Simulation summary

compound, space group, case, theory, remark, ω_max(Γ) [cm-1], observed
MgGa2GeN4, Pmm2, -1% biaxial strain in the (001) plane, PET-MAD-S 1.6 (machine-learned potential), without LO-TO splitting, 782, -
ZrMo5N6, C2/m, -, PET-OMAD-S (machine-learned potential), without LO-TO splitting, 617, -
MnMoGa₂, #11, -, MACE-MPA-0 (machine-learned potential), without LO-TO splitting, 184, -
Al4As3Sb, Pmm2, -0.8% biaxial strain in the (100) plane, DFT (PBE), without LO-TO splitting, 366, -
Ag2ZnO4, I41/amd, on the lattice of Cu2ZnO4, MACE-MPA-0 (machine-learned potential), without LO-TO splitting, 694, -
wurtzite AlN, -, biaxially strained by +1.6% in the (101̄0) plane, PBE+D3(BJ), without LO-TO splitting, 705, "AlN (F-43m): highest zone-centre phonon 646 cm⁻¹ (film, infrared spectroscopic ellipsometry)"
Nb₂S₅, #65, -, DFT (PBE), without LO-TO splitting, 375, -
TiLi₂Al, #225, -, DFT (PBEsol), without LO-TO splitting, 473, -